Calculated properties

| Formula | Space group | Case | Functional | Result | observed |
|---|---|---|---|---|---|
| IrNaS2 | #164 | - | HSE06 | lattice constant a 3.625 Å; unit-cell parameter c 6.293 Å; mass density 6.477 g cm⁻³; mean NN distance 2.516 Å; min. internuclear distance 2.392 Å | - |
| Hg3Cd3MgTe7 | #8 | Sb-on-Te substitution (site 2 of 7), site fraction 1/21 | r²SCAN | lattice constant a 8.022 Å; unit-cell parameter b 4.636 Å; unit-cell parameter c 26.50 Å; doped-site bond distance d_avg, averaged over the 4 nearest neighbours 2.744 Å; change in cell volume per atom -0.257 % | - |
| CaCu2As2 | P-3m1 | - | r²SCAN | lattice constant a 4.042 Å; unit-cell parameter c 6.753 Å | - |
| β-Ga2O3 | - | Cu-on-Ga substitution (4-fold site), site fraction 1/12 | HSE06 | lattice constant a 12.24 Å; unit-cell parameter b 3.032 Å; unit-cell parameter c 5.859 Å; doped-site bond distance d_avg, averaged over the 4 nearest neighbours 1.861 Å; change in cell volume per atom 0.060 % | - |
| Na3N | Pm-3m | - | r²SCAN | lattice constant a 4.705 Å | a = 4.725 Å (293 K, diffraction) |
| ordered InP0.4Sb0.6 | #8 | Pb-on-In substitution (site 3 of 5), site fraction 1/15 | r²SCAN | lattice constant a 7.782 Å; unit-cell parameter b 4.483 Å; unit-cell parameter c 18.38 Å; doped-site bond distance d_avg, averaged over the 4 nearest neighbours 2.805 Å; change in cell volume per atom 1.352 % | - |
| WTi2Cr2C5 | #166 | Mo-on-W substitution, site fraction 1/4 | r²SCAN | lattice constant a 3.024 Å; unit-cell parameter c 36.53 Å; doped-site bond distance d_avg, averaged over the 6 nearest neighbours 2.171 Å; change in cell volume per atom -0.038 % | - |
| Ni2IrSb6 | #162 | - | r²SCAN | lattice constant a 6.671 Å; unit-cell parameter c 5.040 Å | - |
| Ga2ZnSr2 | #12 | - | PBEsol | lattice constant a 10.85 Å; unit-cell parameter b 4.714 Å; unit-cell parameter c 11.21 Å; mass density 4.978 g cm⁻³; mean NN distance 2.841 Å; interaxial angle β in the conventional cell 117.9 ° | - |
| ordered Zr0.5Ti0.5N | #99 | Sn-on-Ti substitution (site 2 of 4), 12.5% Sn substitution | r²SCAN | lattice constant a 3.159 Å; unit-cell parameter c 17.93 Å; doped-site bond distance d_avg, averaged over the 6 nearest neighbours 2.272 Å; change in cell volume per atom 2.340 % | - |
| Zn7Pt4Ca3 | #2 | Cd-on-Zn substitution (next to 3 Pt and 5 Zn), site fraction 1/14 | r²SCAN | lattice constant a 4.305 Å; unit-cell parameter b 8.129 Å; unit-cell parameter c 8.338 Å; doped-site bond distance d_avg, averaged over the 8 nearest neighbours 2.825 Å; change in cell volume per atom 1.372 % | - |
| ScLaO3 | #187 | Ti-on-Sc substitution, site fraction 1/12 | r²SCAN | lattice constant a 5.972 Å; unit-cell parameter c 2.997 Å; doped-site bond distance d_avg, averaged over the 6 nearest neighbours 2.054 Å; change in cell volume per atom -0.684 % | - |